DFT results

N₂NbTa in #157 / HISS / cell volume per atom: 11.2 Å³/atom
AlCuNiTi in #216, +1% biaxial strain in the (001) plane / optB86b-vdW / cell volume per atom: 13.1 Å³/atom
antiperovskite CSnY₃ / PBEsol / cell volume per atom: 22.6 Å³/atom
MoV₂W in #225, at 6 GPa / HSEsol / cell volume per atom: 13.6 Å³/atom
AsBMg₃O₃ in #194 / PBEsol / cell volume per atom: 13.5 Å³/atom
copper(I) sulfide in #224 / optB88-vdW / cell volume per atom: 20.3 Å³/atom [experiment: Cu2S (P43212): volume 15.02 Å³/atom (diffraction)]
AuCu₂Y₃ in #123 / r²SCAN / cell volume per atom: 21.6 Å³/atom
stannite CdCu₂SiTe₄ in #121, +2% biaxial strain in the (110) plane / r2SCAN+D3(BJ)-ATM / cell volume per atom: 28.3 Å³/atom
Al₂AsIn₂N₂P in #1 / r²SCAN / cell volume per atom: 17.5 Å³/atom
cesium tetrafluoroarsenate(III) in #5 / r²SCAN / cell volume per atom: 21.3 Å³/atom [experiment: CsAsF4 (P21): volume 21.10 Å³/atom (diffraction)]
CdO₄Sc₂ in #111 / LDA / cell volume per atom: 15.6 Å³/atom
Mg3Cd3Pt4Au2 in I4/mmm / PET-OMat-S (machine-learned potential) / cell volume per atom: 17.4 Å³/atom
wurtzite cadmium selenide / PBEsol / cell volume per atom: 28.3 Å³/atom [experiment: volume 28.05 Å³/atom (diffraction)]
Cl₆Na₂PbSn in #146 / LDA / cell volume per atom: 26.0 Å³/atom
AlGaSrTe₄ in #125 / PBEsol / cell volume per atom: 31.8 Å³/atom
Cl₆K₂RbSc in #148 / MACE-MPA-0 (machine-learned potential) / cell volume per atom: 33.3 Å³/atom
MgScZr in #107 / LAK / cell volume per atom: 24.2 Å³/atom
HgTe₅Zn₄ in #160 / Stillinger-Weber (force field) / cell volume per atom: 29.4 Å³/atom
AgHS in #39 / PET-OMat-S+D3(BJ) (machine-learned potential) (remark: doubtful: it relaxed to a cell whose proportions differ from the given one's by over 8%) / cell volume per atom: 17.9 Å³/atom
YMgB4 in P6/mmm, 2 + 2 superlattice / HISS / cell volume per atom: 10.7 Å³/atom
Au₂Ga₂LaZn in #164 / HSE06 / cell volume per atom: 20.3 Å³/atom
In₂MgSr₃ in #123 / PBEsol / cell volume per atom: 33.1 Å³/atom
HfInZr in #107 / PBEsol / cell volume per atom: 21.6 Å³/atom
Mg₃O₄Zn in #187, +2% uniaxial strain along [11-20] / PBEsol / cell volume per atom: 11.2 Å³/atom